First-principles data

CdTe in F$\bar{4}$3m, #216, temperature: 300 by Boltzmann equation in PET-MAD, on a structure that the potential relaxed and DFT didn't → four-phonon scattering fraction for heat-carrying phonons at 300 K (BTE, MLIP) 34.4 %, κ-weighted median phonon MFP (MLIP, BTE, 300 K) 184.7 nm, MLIP lattice thermal conductivity in the a direction at 300 K from the phonon BTE 5.91 W/m-K, phononic thermal conductivity κ$_{ph}$ parallel to the crystallographic b axis at 300 K from the BTE with a machine learning potential (MLP) 5.91 W/m-K, c-axis lattice thermal conductivity at 300 K from the Boltzmann transport equation with a machine-learned potential 5.91 W/m-K; vs lab value: thermal conductivity = 7.5 W/(m K) (300 K)